Computed values

formula & space group & case & observed & functional & remark & calculated direct gap E_g,dir [eV] \\
\hline
wurtzite AlN & P63mc & +1.2% shear strain between [0001] and [11-20] & unstrained AlN (P63mc): band gap 6.1 eV & GW (G0W0 from PBE) & - & 5.862 \\
MgSiN₂ (magnesium silicon nitride) & R3m & +3% biaxial strain parallel to (0001) & MgSiN2 (Pna21): smallest direct gap 6.35 eV (film, optical transmittance) & GW (G0W0 from PBE) & - & 2.594 \\
Li2CaSiO4 & I-42m & - & - & HSE06@PBE & - & 7.733 \\
vacancy-ordered double perovskite Cs2PtCl6 & Fm-3m & -1.5% biaxial strain in the (001) plane & unstrained Cs2PtCl6 (Fm-3m): optical gap 2.16 eV (powder) & HSE06@PBE & - & 3.329 \\
InGaAl₂Se₆ & Pm & - & - & PBE0@PBE & - & 2.443 \\
Pb₂HgI₆ & P3m1 & - & - & HSE06@PBE & - & 2.201 \\
GaAlN₂ & P3m1 & - & - & DFT (PBE) & - & 2.688 \\
Mg₃S₂Se & P3m1 & - & - & DFT (PBEsol) & - & 2.488 \\
SnSiO₄ & Cmmm & +5.4% shear, axes [100] and [001] & - & GW (G0W0 from PBE) & - & 3.676 \\
BaSrZrSnO₆ & Pmmm & - & - & DFT-LDA & - & 3.918 \\
ScGa₂Al₃N₆ & Cm & - & - & HSEsol & - & 4.444 \\
KCaPbNbO6 & F-43m & - & - & DFT (r2SCAN) & - & 2.177 \\
NaMg₂BO₃F₂ & R32 & under 5 GPa pressure & - & HSE06@PBE & - & 6.436 \\
InVP₂I₂ & Pm & - & - & GW (G0W0 from PBEsol) & - & 0.814 \\
Hf₃TiO₈ & P2/m & under 6 GPa pressure & - & r2SCANh & - & 3.736 \\
trigonal selenium & P3₂21 & - & smallest direct gap 1.95 eV (at an unstated temperature) & hybrid DFT (HSE06) & - & 1.799 \\
AlB₂P₃ & Cmcm & under 1.5 GPa pressure & - & HSE06@PBE & - & 1.041 \\
W₃MoO₁₂ & P4mm & +1% biaxial strain parallel to (001) & - & DFT-LDA & doubtful: the gap is so narrow that the bands may be crossed or inverted & 0.020 \\
4H-tin disulfide & P6₃mc & - & SnS2 (CdI2 type, P-3m1): smallest direct gap 2.88 eV (single crystal, forbidden direct transitions, optical absorption) & GW (G0W0 from PBE) & - & 2.242 \\
2H-copper aluminum oxide & - & - & - & DFT-LDA & - & 2.548 \\
TlSbI₄ & Cmmm & - & - & revPBE+D3(BJ) & - & 0.726 \\
Pb2SSe & Pmn21 & - & PbS0.5Se0.5 (alloy, Fm-3m): band gap 0.33 eV (300 K) & r2SCAN0 & - & 1.673 \\
ZrAsBr & - & freestanding sheet, +1.2% in-plane uniaxial strain perpendicular to the shortest lattice vector & - & DFT (PBE) & - & 1.703 \\
AgLaNb₂O₇ & I4̄m2 & - & - & B3LYP & - & 2.730 \\